Computed values

With r2SCAN+rVV10, we obtain for TiTaSTe3 (P3m1) a volume of 25.5 Å³/atom.
With r2SCAN+SOC, we obtain for Cs2CaZn2S4 (C2/m) a volume of 26.7 Å³/atom.
Calculations on CaTe (Pm-3m) (1 GPa) with PBEsol yield a volume of 28.3 Å³/atom. In experiments on CaTe (Fm-3m) at ambient pressure, the volume is 31.93 Å³/atom (diffraction).
With r2SCAN, we obtain for TaNi6As (P4/mmm) a volume of 11.7 Å³/atom.
With r2SCAN+D3(BJ), we obtain for C14H8O2 (P21/c) a volume of 9.8 Å³/atom. In the lab, it shows a volume of 9.87 Å³/atom (diffraction).
Calculations on Mg2RuH6 (Fm-3m) (6 GPa) with HSE06 yield a volume of 7.4 Å³/atom.
Calculations on Pd2TeSe3 (Pc) ((010) biaxial strain, ε = -0.75%) with rev-vdW-DF2 yield a volume of 21.1 Å³/atom.
Calculations on CdZn4Se3Te2 (Cm) ((001) biaxial strain, ε = -0.8%) with SevenNet-0 (machine-learned potential) yield a volume of 26.9 Å³/atom.
With rev-vdW-DF2, we obtain for Zr3S5Te (P3m1) a volume of 23.6 Å³/atom.
Calculations on Hf7ZrC2N2 (Pmm2) with BEEF-vdW yield a volume of 16.1 Å³/atom.
Calculations on InSeS (P2_1/c) with PET-MAD-S 1.6 (machine-learned potential) yield a volume of 26.3 Å³/atom.
With PBEsol, we obtain for Cr2FeGaN (P4/mmm) (+2.4% biaxial strain in the (001) plane) a volume of 11.0 Å³/atom.
Calculations on K2AgAuTe2 (P-6m2) with r2SCAN yield a volume of 31.6 Å³/atom.
With PBEsol, we obtain for Cr2B (Fddd) a volume of 9.1 Å³/atom. As measured, Cr2B (I4/mcm) has a volume of 9.67 Å³/atom (diffraction).
Calculations on GaBP2 (R3m) with vdW-DF3-opt2 yield a volume of 15.9 Å³/atom.
With vdW-DF-cx, we obtain for Al (Fm-3m) a volume of 16.4 Å³/atom. When Al (Fm-3m) is measured, the volume is 16.41 Å³/atom (diffraction).